DFT-r2SCAN gives Ag2PdO2 in Immm (-2% biaxial strain in the (010) plane) (remark: without LO-TO splitting) a highest Γ-point phonon frequency of 490 cm^-1.

PET-MAD-S 1.6 (machine-learned potential) gives IrNTe in P21/c, monoclinic a V/N of 16 Å³ per atom.

DFT-PBEsol predicts that CrNi4 in I4/m, tetragonal (remark: doubtful) has an electronic density of states near the Fermi level (within about 0.2 eV) of 1.256 states/eV per atom.

DFT-r2SCAN gives hafnon (hafnium silicate) (+1.5% uniaxial strain along [110], other dimensions held) (remark: doubtful) a CBM effective mass of 2.57 m_e.

r2SCAN+D3(BJ) predicts that SnZnO2 in P21/m, monoclinic (at 15 GPa) has a first-shell Sn bond distance (max.) of 2.196 Å and a relative change in volume ΔV/V0 of -15.35 %.

SevenNet-l3i5 (machine-learned potential) gives MgCu2SiS4 in Pmn21 (+1% biaxial strain in the (001) plane, other dimensions held) an E_strained − E_unstrained of 1.899 meV per atom and an avg. in-plane stress (+ = tension) of 1.569 GPa.

PBEsol+D3 predicts that Al2SeS in R3m has a computed energy gap of 1.1 eV.

r2SCAN+SOC gives W3As4 in I4/mmm, tetragonal a V/N of 16 Å³ per atom.

HSE12s predicts that Au2AlAsSe4 in I-4, tetragonal has a computed lowest direct band-gap energy E_dir of 1.404 eV.

DFT-PBEsol predicts that Sr3PbS4 in P4/mmm, tetragonal has a computed energy gap of 1.2 eV.

DFT-r2SCAN predicts that Na2Hg2CaBi2 in R-3m has a ρ of 7.151 g/cm3, an average nearest-neighbor distance of 3.195 Å, an a of 5.225 Å, a cell length c of 26.66 Å and an average Hg-site bond length (3 nearest neighbors) of 3.104 Å.

OFR2 gives Ba3LaZn4 in P4/mmm a computed energy gap of 0.0 eV.

DFT-HSE06 predicts that ScPd5Sb in P4/mmm, tetragonal has a computed energy gap of 0.0 eV.

DFT (LDA) predicts that Sc3Rh2Ag3 in P-62m, hexagonal has a V/N of 17 Å³ per atom.

r2SCAN+rVV10 predicts that Ti3Te4 in R-3m has an E_form of -0.5 eV per atom.

DFT-PBEsol gives MgTi2C in R3m (remark: without LO-TO splitting) a highest Γ-point phonon frequency of 656 cm^-1.

MACE-MPA-0 (machine-learned potential) predicts that LaY2Lu3O9 in Cm, monoclinic has a Hill-averaged shear modulus GH of 56.51 GPa, a polycrystalline Young's modulus (Hill) of 149.6 GPa, a polycrystalline Poisson's ratio ν (Hill average) of 0.324, a longitudinal sound velocity vl (polycrystalline) of 5.260 km s⁻¹, an aggregate shear-wave velocity VS of 2.686 km s⁻¹ and a θD from the mean sound velocity of 372.4 K.

DFT-HSE06 gives SrYKSe3 in Cmcm, orthorhombic (on the lattice of SrYAgSe3) a computed lowest direct band-gap energy E_dir of 2.246 eV.

SevenNet-0 (machine-learned potential) predicts that LiCuHgSnTe4 in I-4, tetragonal has an elastic modulus C44 of 11.18 GPa, a polycrystalline Poisson's ratio ν (Hill average) of 0.374, a longitudinal sound velocity vl (polycrystalline) of 2.701 km s⁻¹, an aggregate shear-wave velocity VS of 1.211 km s⁻¹ and a θD from the mean sound velocity of 127.7 K.

DFT (LDA) gives Sr3Ag2Zn2Sb4 in P-3m1, trigonal a V/N of 26 Å³ per atom.

DFT-HSE06 predicts that SrAuAs in P-6m2, hexagonal (+1.2% biaxial strain in the (0001) plane) has a V/N of 26 Å³ per atom.

DFT-PBEsol gives Y2AlSi in Amm2, orthorhombic an electronic density of states near the Fermi level (within about 0.2 eV) of 0.690 states/eV per atom, an average electron speed at the Fermi level of 3.069 10⁵ m/s, a Hill-averaged shear modulus GH of 54.51 GPa, a polycrystalline Young's modulus (Hill) of 133.5 GPa, a polycrystalline Poisson's ratio ν (Hill average) of 0.224 and a longitudinal sound velocity vl (polycrystalline) of 6.008 km s⁻¹.

When PbSiO3 (P2/c) is measured, the volume is 14.79 Å³/atom (diffraction). Hartree-Fock gives PbSiO3 (lead metasilicate) in Pm-3m, cubic a V/N of 10 Å³ per atom.

PBEsol+D3(BJ) predicts that CaAsO3 in R-3, rhombohedral has a CBM effective mass of 0.43 m_e.

DFT (LDA) gives Li3Dy in Fm-3m, cubic (on the lattice of Mg3Dy) a maximum local spin moment of 4.575 μ_B.

optB88-vdW predicts that TaAs in Fm-3m has a bulk modulus K of 151 GPa.

DFT (LDA) gives Ca2Pt2Al in Immm (+1.5% uniaxial strain along [001]) an electronic density of states near the Fermi level (within about 0.2 eV) of 0.421 states/eV per atom.

DFT-PBEsol predicts that Pt5Ag4 in I4/m, tetragonal has a V/N of 16 Å³ per atom.

DFT-r2SCAN gives Sr3GeO in Pnma (remark: doubtful: the k-mesh, or the interpolation on it, may be too coarse) an E_onset (α = 10 μm⁻¹) of 0.989 eV, a R at 589 nm of 38.81 %, an optical constant n at 589 nm of 3.828 and an absorption index k at 589 nm of 1.310.

DFT-PBEsol predicts that a sheet of Pb2SSe (+1.6% biaxial strain in its plane) (remark: doubtful) has a valence band maximum below the vacuum level of 4.5 eV.

r2SCAN+rVV10 predicts that Hg4Zn4S7Se in P3m1, trigonal has a hole effective mass (harmonic mean over directions) of 0.270 m_e.

HSEsol predicts that V2Al in I4/mcm, tetragonal has a computed energy gap of 0.0 eV.